Simulation summary

- orthorhombic strontium calcium copper germanide (SrCaCuGe3) (Fmmm): r2SCAN magnetic moment per atom 0.00 μB per atom
- AgAlSnSe4 (I-4): r2SCAN+rVV10 magnetic moment per atom 0.00 μB per atom
- scheelite scandium orthovanadate: HSE06 calculated band gap E_g 3.98 eV; vs experimental value: ScVO4 (I41/amd): optical gap = 3.49 eV (77 K, lowest band of the luminescence excitation spectrum)
- Ag2I3Br (P-1), (012) surface: r2SCAN+rVV10 surface energy σ 0.30 J m-2
- monoclinic lithium tin fluoride (LiSnF5) (C2/c): r2SCAN magnetic moment per atom 0.00 μB per atom
- tetragonal Mn-Fe-Al compound Mn2FeAl3 (P4/mmm): r2SCAN incompressibility 119 GPa
- tetragonal Gd-Mg-Sn compound GdMgSn (114) surface (I4/mmm): r2SCAN work function φ 3.73 eV
- tetragonal strontium hydride iodide (P4/nmm): r2SCAN+rVV10 magnetic moment per atom 0.00 μB per atom
- trigonal scandium titanium nitride (ScTi2N3) (P-3m1): r2SCAN, at 300 K with vibrations r2SCAN volume at 300 K including vibrational effects 10.13 Å^3/atom
- orthorhombic strontium zinc tin selenide (SrZnSnSe4) (Ama2): DD-r2SCANH with spin-orbit coupling calculated band gap E_g 2.96 eV; vs experimental value: SrZnSnSe4 (orthorhombic): band gap = 2.14 eV
- hexagonal niobium iron boride (NbFeB) (P-62m): r2SCAN mean atomic volume 11.1 Å^3/atom; vs experimental value: volume = 11.22 Å³/atom (diffraction)
- orthorhombic Ca2PN3 (Cmce): DD-RSH-CAM calculated difference between the lowest direct and fundamental band gaps (E_dir − E_g) in DD-RSH-CAM 0.04 eV
- paraelectric antimony sulphoiodide (Pnma): HSE06 calculated minimum direct energy gap 2.39 eV; vs experimental value: smallest direct gap = 1.88 eV (paraelectric, along c, 298 K, E parallel to c, absorption edge)
- NaCu3Ru4O12 (Im-3): r2SCAN modulus of elasticity in shear 105 GPa, E 273 GPa
- Fe7Ga (I4/mmm): r2SCAN modulus of elasticity in shear 60 GPa, E 161 GPa
- tetragonal Cu-Ga compound Cu8Ga (211) surface (I4/mmm): r2SCAN surface energy σ 1.65 J m-2